Computed values

La2RhSi [R3m] / r2SCAN+rVV10 / K0 34 GPa
Ba₆Bi₁₃Se₂₆ [Pm] / r2SCAN+rVV10 / theoretical density 6.83 g/cc / energy relative to competing phases 27 meV atom⁻¹ / crystal binding energy relative to isolated atoms 3.56 eV/atom / density of states at the Fermi level 0.31 per eV per atom
FeCoGa₄ [I4/mmm] / DFT (r2SCAN) / theoretical density 7.22 g/cc / energy relative to competing phases -9 meV atom⁻¹ / crystal binding energy relative to isolated atoms 3.63 eV/atom / density of states at the Fermi level 0.34 per eV per atom
bismuth manganese trioxide [C2/c] / hybrid DFT (HSE06) / theoretical E_gap 0.37 eV; vs measured: band gap 0.9 eV (monoclinic distorted perovskite, powder, soft X-ray emission and absorption)
Nb₇Sn [Fmmm] / DFT (r2SCAN) / cell volume per atom 19.0 Å3/atom
La₃Ga₅ZrO₁₄ [P321] / hybrid DFT (HSE06) / formation enthalpy -2.74 eV/atom
Y2Ir2O7 [Fd-3m] / DFT-PBEsol / formation enthalpy -2.16 eV/atom
Sc₂CuSe [Cmcm] / DFT (r2SCAN) / formation enthalpy -1.03 eV/atom
Y₂PdGa [Pmma] / DFT (r2SCAN) (remark: the magnetic order is undecided) / total magnetic moment per atom 0.06 Bohr magnetons per atom
Pd₈ReSe₁₅ [P1] / r2SCAN+rVV10 / theoretical density 7.67 g/cc / energy relative to competing phases 186 meV atom⁻¹ / crystal binding energy relative to isolated atoms 3.67 eV/atom / density of states at the Fermi level 0.53 per eV per atom
silicon(II) sulfide [Cmc2₁] / r2SCAN+rVV10 / theoretical E_gap 0.33 eV
Cs₃GeSe₃ [C2/m] / an optimally tuned hybrid (PBE-based) / tuned percentage of short-range HF exchange 34.4 % / ⟨r²⟩ − ⟨r⟩² of the Wannier function used for tuning 4.17 Å²
LiCdAsO₄(010) surface [Cmcm] / r2SCAN+rVV10 (remark: about 1.7 eV less on a face of like energy) / EA (semi-local DFT) 5.44 eV / semilocal ionization energy 8.22 eV
NaLaScNbO₆ [C2/m] / hybrid DFT (HSE06) / theoretical smallest valence-to-conduction band separation at the same k-point 4.75 eV / theoretical density 5.19 g/cc / energy relative to competing phases -10 meV atom⁻¹
LiNiN [P4/mmm] / DFT (r2SCAN) / theoretical density 4.05 g/cc / energy relative to competing phases 150 meV atom⁻¹ / crystal binding energy relative to isolated atoms 3.82 eV/atom / density of states at the Fermi level 0.31 per eV per atom
Ca₂RhZn₆(0001) surface [P-3m1] / DFT (r2SCAN) / E_vac − EF 4.03 eV